DFT results

When Hf3TaN (Pm-3m) is calculated with HISS+SOC, the density of states within about 0.2 eV of the Fermi level is 0.320 states/eV per atom.
When La2TlO4F (C2/m) is calculated with r2SCAN, the shear modulus (Hill average) is 48.74 GPa, the Young's modulus (Hill average) is 128.8 GPa, the Poisson's ratio (Hill average) is 0.322, the longitudinal speed of sound in a polycrystal is 4.838 km/s and the transverse speed of sound in a polycrystal is 2.480 km/s.
When AgMnO2 (C2/m) ((100) plane strained biaxially by +2%) is calculated with HSE06 (remark: not the ground state; doubtful), the calculated band gap is 1.80 eV. When unstrained AgMnO2 (C2/m) is measured, the band gap is 1.43 eV (powder, indirect optical transition).
We ran optB88-vdW on WZr4TiN6 (P4mm) and found that its density of states within about 0.4 eV of the Fermi level is 0.444 states/eV per atom.
We ran revTPSS on MnRh2Al3 (P4/mmm) and found that its density of states within about 0.4 eV of the Fermi level is 0.365 states/eV per atom, its spin polarisation near the Fermi level is -5.64 % and its largest spin moment on one atom is 2.446 μB.
When Li2MgZnN2 (R3m) is calculated with PBEsol+U, the calculated band gap is 1.51 eV.
When ScZnRhO4 (Imma) is calculated with r2SCAN+D3(BJ) (remark: without LO-TO splitting), the highest zone-center phonon is 657 cm⁻¹.
We ran Stillinger-Weber (force field) on Cd5SeTe4 (R3m) ((0001) plane strained biaxially by -3%) and found that its lowest optical phonon at the zone centre (negative if imaginary) is 30.80 cm⁻¹.
We ran SOGGA on TiSnS4 (P2221) and found that its electron effective mass is 0.66 electron masses.
We ran BEEF-vdW on Ti2V2C3N (Cmmm) and found that its volume is 9.5 Å³ per atom.
We ran PBEsol on Mg2Hg2S3Se (R3m) and found that its volume is 24.7 Å³ per atom.
We ran r2SCAN+D3(BJ) on Au4H4SeS3 (Cm) (-0.8% biaxial strain in the (100) plane) and found that its volume is 18.5 Å³ per atom.
We ran r2SCAN on Ti2GaB6 (R-3m) (remark: without LO-TO splitting) and found that its highest zone-center phonon is 937 cm⁻¹.
When Sr2Ca4Te3Se3 (C2/m) is calculated with AM05, the hole mass (harmonic mean over directions) is 0.370 m_e.
We ran SCAN on Sr2Mg2SiGe (P4mm) and found that its volume is 25.8 Å³ per atom.
When La3CuO6 (P2/m) is calculated with MS-PBEl, the calculated band gap is 1.08 eV.
When Ti2Ni2InSb (I-42d) is calculated with PBEsol, the elastic constant C44 is 67.59 GPa, the Poisson's ratio (Hill average) is 0.278, the longitudinal speed of sound in a polycrystal is 5.598 km/s, the transverse speed of sound in a polycrystal is 3.106 km/s and the elastic Debye temperature is 401.9 K.
We ran rVV10 on TiIrZnAl (F-43m) and found that its bulk modulus is 164 GPa.
When RbCdSb (P6_3/mmc) is calculated with PBEsol+D3(BJ), the volume is 33.4 Å³ per atom.
When Tl2ZnF4 (I4/mmm) is calculated with HSE06, the volume is 17.5 Å³ per atom.
When Cu2CdSiS2Te2 (Fmm2) is calculated with r2SCAN, the hole mass (harmonic mean over directions) is 0.503 m_e.
When BaPbCl4 (P4/mmm) is calculated with r2SCAN, the volume is 30.7 Å³ per atom.
When Sc2YN3 (Pmmn) is calculated with r2SCAN, the hole mass (harmonic mean over directions) is 0.359 m_e, the shear modulus (Hill average) is 147.8 GPa, the Young's modulus (Hill average) is 353.6 GPa, the Poisson's ratio (Hill average) is 0.197 and the longitudinal speed of sound in a polycrystal is 8.963 km/s.
We ran PBEsol on gahnite (ZnAl2O4) ((110) biaxial strain, ε∥ = -3%, ε⊥ = 0) and found that its energy relative to the unstrained cell is 27.36 meV/atom and its mean in-plane stress, positive in tension is -16.40 GPa.